TiWCu<sub>2</sub> (No. 25) / RPBE / near-Fermi-level density of states (DOS, window half-width ≈ 0.2 eV): 0.818 states/eV per atom / Fermi velocity averaged over the Fermi surface: 3.710 10⁵ m/s
LuInN2 (P4/mmm) / WC (remark: doubtful) / near-Fermi-level density of states (DOS, window half-width ≈ 0.2 eV): 0.011 states/eV per atom
hcp La, -0.8% biaxial strain in the (0001) plane / DFT-PBEsol / near-Fermi-level density of states (DOS, window half-width ≈ 0.2 eV): 1.832 states/eV per atom / Fermi velocity averaged over the Fermi surface: 3.823 10⁵ m/s / total energy per atom referenced to zero strain: 0.618 meV per atom / avg. in-plane stress (+ = tension): -0.393 GPa
Ag<sub>2</sub>Ni<sub>3</sub>Sn<sub>2</sub> (No. 8), -3% biaxial strain in the (010) plane / DFT-PBE / near-Fermi-level density of states (DOS, window half-width ≈ 0.2 eV): 0.589 states/eV per atom
LiAuTaCl6 (R3) / DFT (LDA) (remark: doubtful: the average over energy may be far from the value at the Fermi level itself, and can even change the other way) / near-Fermi-level density of states (DOS, window half-width ≈ 0.2 eV): 0.606 states/eV per atom
TaNb<sub>2</sub>CO<sub>2</sub> (No. 8), +0.5% uniaxial strain along [010] / DFT-PBE / near-Fermi-level density of states (DOS, window half-width ≈ 0.2 eV): 0.516 states/eV per atom / total energy per atom referenced to zero strain: 0.240 meV per atom / applied uniaxial stress (σ > 0 for tension): 1.610 GPa
Ti2NbGe6 (C222), -3% biaxial strain in the (010) plane / DFT-PBEsol / near-Fermi-level density of states (DOS, window half-width ≈ 0.2 eV): 0.333 states/eV per atom
PbTiS<sub>3</sub> (No. 221), at 6 GPa / revPBE / near-Fermi-level density of states (DOS, window half-width ≈ 0.2 eV): 0.319 states/eV per atom
FeCo2NiB2 (Cm), +3.6% shear strain between [010] and [100] / RPBE / near-Fermi-level density of states (DOS, window half-width ≈ 0.2 eV): 1.019 states/eV per atom / spin polarisation near the Fermi level: -47.05 % / largest local magnetic moment (spin contribution): 1.982 Bohr magnetons
CaCu5-type LaCo<sub>5</sub> (No. 191) / DFT-PBEsol / near-Fermi-level density of states (DOS, window half-width ≈ 0.2 eV): 1.588 states/eV per atom / spin polarisation near the Fermi level: -79.88 % / largest local magnetic moment (spin contribution): 1.449 Bohr magnetons [observed: ordered moment 1.76 μB (for Co, 293 K, time-of-flight neutron powder diffraction)]
Ni<sub>3</sub>Sn<sub>2</sub>Bi<sub>2</sub> (No. 8), -1% biaxial strain in the (010) plane / DFT-PBEsol (remark: doubtful: the k-mesh, or the interpolation on it, may be too coarse) / near-Fermi-level density of states (DOS, window half-width ≈ 0.2 eV): 0.430 states/eV per atom
α′-Ag3In (Pm-3m) / rSCAN (remark: doubtful) / near-Fermi-level density of states (DOS, window half-width ≈ 0.2 eV): 0.281 states/eV per atom